DFT results

PBEsol run on beta-MoSi2, tin incorporated on the silicon sublattice, 1-in-18 replacement finished: substitutional energy = 2.05 eV
r²SCAN run on cubic GaCoMo4S8 (space group F-43m) finished: net spin moment = 0.14 Bohr magnetons per atom
HSE06 run on (10-10) trigonal GaIr3Sc2 surface (space group P-3m1), 3.8 Å thin film (remark: doubtful) finished: EA = 2.91 eV
HSE06 run on ZrPtSi (space group P63mc), (10-10) surface, 10.9 Å film finished: calculated E_gap = 0.00 eV
HSE06 run on tetragonal SnAg2Au (space group P4/mmm) finished: density of states N(E) averaged over approximately E_F ± 0.4 eV = 0.257 states/eV per atom
HSE06 run on MgLaAgSi2 (space group I-4m2), neutral Si-on-Mg antisite, 25-atom cell, from the pure elements (remark: doubtful: it includes the strain energy of another functional's geometry) finished: formation energy E_f = 1.42 eV
HSE06 run on cubic InNiZrLi (space group F-43m), neutral indium vacancy defect, supercell size: 32 atoms, reference: pure elements (remark: doubtful: it includes the strain energy of another functional's geometry) finished: formation energy E_f = 4.69 eV
PBEsol run on tetragonal Zn2SiO4 (space group I-42d), nickel incorporated on the zinc sublattice, 1-in-8 replacement finished: substitutional energy = 2.55 eV
HSE06+D3(BJ) run on alpha-ZrNCl (space group Pmmn), sheet, 3 layers finished: calculated E_gap = 2.91 eV; vs measured: bulk ZrNCl (R-3m): band gap 3.0 eV
PBEsol run on SrAuSbSe3 (space group P21/m) finished: closest atom–atom distance = 2.555 Å
r²SCAN run on VInO4-I, germanium incorporated on the vanadium sublattice (site 1 of 2), 1-in-4 replacement finished: total magnetization of the cell = 1 μB, highest spin moment of any atom = 0.367 μB
SevenNet-l3i5 (machine-learned potential) run on (11-20) rhombohedral SnSc2N surface (space group R-3m), 8.2 Å thin film finished: γ_surf = 0.98 J m⁻²
PBEsol run on Ti3SiC, (001) thin film, about 12 Å thick, orientation given in the ordered crystal's axes, with niobium in place of the outermost titanium finished: average distance from each atom to its closest neighbor = 2.180 Å, geometric thickness (center to center of the outermost atoms) = 10.62 Å, d_NN between a substituted site and the rest of the film = 2.051 Å
r²SCAN run on Ru2Al3Ga (space group C2) finished: volume = 13.8 Å³/atom
PBEsol run on cubic ordered Mg2Si0.25Ge0.75 (space group Pm-3m) finished: formation energy = -0.25 eV/atom
SevenNet-l3i5 (machine-learned potential) run on Ca3Ir4Sn4 (space group I-43m) finished: formation energy = -0.50 eV/atom
PBEsol run on V2FePt3, (010) film, about 11 Å thick ({110} on the underlying tetragonal axes), with Pd for the outermost Pt (remark: doubtful) finished: density of states N(E) averaged over approximately E_F ± 0.2 eV = 1.080 states/eV per atom, spin polarization P close to the Fermi level = -35.24 %, highest spin moment of any atom = 2.285 μB
TASK run on TiHf2NbO8 (space group Cmmm), neutral O vacancy (next to 2 Hf and 1 Nb), 24-atom cell (remark: doubtful: the cell's symmetry or starting geometry may have kept it from a lower structure) finished: highest spin moment of any atom = 0.754 μB
r²SCAN+SOC run on monoclinic ZrRb2Cl4Br2 (space group C2/m) finished: hole effective mass (harmonic mean over directions) = 1.602 m0
PBE0-1/3 run on tetragonal ordered RbNa0.5Li0.5Te (space group P-4m2) finished: calculated largest E_g near the Fermi energy = 4.045 eV, calculated occupied-unoccupied gap = 4.045 eV
r²SCAN+SOC run on monoclinic HfY5P6 (space group C2/m), arsenic incorporated on the phosphorus sublattice (site 1 of 2), 1-in-18 replacement finished: density of states N(E) averaged over approximately E_F ± 0.4 eV = 0.172 states/eV per atom
LDA run on monoclinic Al4N3P (space group Pm), neutral fluorine in an interstitial position, simulation box of 32 atoms (remark: doubtful) finished: total magnetization of the cell = 0.264 μB, highest spin moment of any atom = 0.054 μB
HSE06 run on tetragonal Al2Zn4Ca (space group I4/mmm), thallium incorporated on the aluminum sublattice, 1-in-8 replacement finished: density of states N(E) averaged over approximately E_F ± 0.4 eV = 0.339 states/eV per atom
PBEsol run on BaCaZn2Sn2 (space group P-3m1), (11-20) surface, 7.0 Å film finished: γ_surf = 0.81 J m⁻²
r²SCAN run on TiAuAl (space group P63/mmc), (11-20) surface, 8.8 Å film finished: work function φ = 4.66 eV
PET-OMat-S (machine-learned potential) run on Pd2AuGa2 (space group P4/mbm) finished: Voigt–Reuss–Hill shear modulus = 33.81 GPa, VRH-averaged elastic modulus E = 93.38 GPa, single-crystal elastic constant C11 = 169.3 GPa, single-crystal elastic constant C12 = 107.4 GPa, single-crystal elastic constant C13 = 117.9 GPa, single-crystal elastic constant C33 = 152.7 GPa
SevenNet-l3i5 (machine-learned potential) run on tetragonal Ta3Ti5N4 (space group P4mm), oxygen incorporated on the nitrogen sublattice (site 4 of 4), 1-in-16 replacement finished: substitutional energy = -0.91 eV
PBEsol run on trigonal NbLiO3 finished: a-axis lattice constant = 5.134 Å, cell length c = 13.82 Å; vs measured: a = 5.148 Å (single crystal)
HSE06 run on CaNiPN (space group P4/nmm), (100) surface, 10.9 Å film finished: calculated E_gap = 0.00 eV
MS1 run on (110) cubic AlCuIrZr surface (space group F-43m), 6.6 Å thin film finished: work function φ = 3.94 eV
PBEsol run on hexagonal Ga3ZnY3Ge2 (space group P-62m) finished: single-crystal elastic constant C33 = 147.2 GPa, single-crystal elastic constant C44 = 54.04 GPa, Poisson's ratio (Voigt–Reuss–Hill average) = 0.276, isotropic aggregate V_P = 4.653 km s⁻¹, S-wave velocity of the polycrystalline material = 2.588 km s⁻¹, θ_D^el = 319.1 K
HISS run on (001) orthorhombic AuY2 surface (space group Pnma), 13.3 Å thin film finished: density of states N(E) averaged over approximately E_F ± 0.2 eV = 0.681 states/eV per atom